First-principles data

We ran PET-MAD-S 1.6+D3(BJ) (machine-learned potential) on GeIn4Sb2Te in I-42m and found that its lowest optical phonon at the zone centre (negative if imaginary) is 40.58 cm⁻¹.
When AlMo5W2 in I4/mmm is calculated with GGA-PBEsol, the theoretical band gap is 0.00 eV.
When AlPd2Y in P63/mmc (at 9 GPa) is calculated with vdW-DF3-opt1, the density of states within about 0.2 eV of the Fermi level is 0.526 states/eV per atom.
We ran GGA-PBEsol on Au3V in I4/mmm (remark: not the ground state) and found that its Drude plasma energy (in the basal plane) is 3.961 eV, its Drude plasma energy (along c) is 3.241 eV, its resistivity times mean free path, ρλ (mean over directions) is 12.47 10⁻¹⁶ Ω m², its resistivity times mean free path, ρλ (in the basal plane) is 11.71 10⁻¹⁶ Ω m², its resistivity times mean free path, ρλ (along c) is 14.36 10⁻¹⁶ Ω m² and its Poisson's ratio (Hill average) is 0.374.
When AsITe in P63mc is calculated with HSE06+D3, the density is 5.768 g/cm³, the mean distance to the nearest neighbour is 2.857 Å, the lattice constant a is 4.014 Å, the lattice constant c is 13.59 Å and the mean distance from the I site to its 3 nearest neighbours is 3.017 Å.
We ran HLE16 on Ag2BiLuTe4 in P2/m and found that its hole mass (harmonic mean over directions) is 0.270 m_e.
When Se3Y2 in C2/m (+3% biaxial strain in the (001) plane) is calculated with SCAN0, the theoretical band gap is 3.02 eV.
When Ta in Im-3m (-0.5% biaxial strain in the (111) plane) is calculated with GGA-PBEsol, the volume is 17.6 Å³ per atom. Experiment gives unstrained Ta (Im-3m) a volume of 18.06 Å³/atom (diffraction).